Computed values

| Compound | Symmetry | Case | Functional | V/N [Å^3/atom] | measured |
|---|---|---|---|---|---|
| HfOSe | P4/nmm | biaxially strained by -0.75% in the (110) plane | MACE-MPA-0 (machine-learned potential) | 14 | - |
| CaCu2In2S5 | P1 | - | DFT (r2SCAN) | 23 | - |
| Mg2V2O7 | P-1 | - | DFT (PBEsol) | 12 | volume = 12.13 Å³/atom (diffraction) |
| Pt$_3$Si$_4$ | C2/m | - | DFT (PBEsol) | 16 | - |
| MoTiY$_2$CSi$_2$ | Cm | ordering with Cm symmetry, 33% of pairs unlike | MACE-MPA-0 (machine-learned potential) | 18 | - |
| Re$_7$Ta$_2$ | P$\bar{3}$m1 | - | DFT (r2SCAN) | 15 | - |
| ordered Sn$_2$ZnS$_{1.5}$Se$_{1.5}$ | C2/m | at 1.5 GPa | DFT (r2SCAN) | 23 | - |
| m-HfO$_2$ | - | - | DFT (PBEsol) | 11 | volume = 11.53 Å³/atom (diffraction) |
| C$_{26}$H$_{10}$F$_2$N$_4$S$_2$ | P$\bar{1}$ | at 3 GPa | HSE06+D3 | 10 | C26H10F2N4S2 (P-1) at ambient pressure: volume = 11.63 Å³/atom (298 K, diffraction) |
| ramsdellite TiO$_2$ | Pnma | uniaxial strain ∥ [001]: +2.4% | r2SCAN+D3(BJ) | 11 | unstrained TiO2 (Pnma): volume = 11.43 Å³/atom (diffraction) |
| RuLi$_2$O$_3$ | C2/c | ordering with C2 symmetry, 56% of pairs unlike | DFT (r2SCAN) | 9 | - |
| NbP | I4$_1$md | - | SevenNet-l3i5 (machine-learned potential) | 16 | - |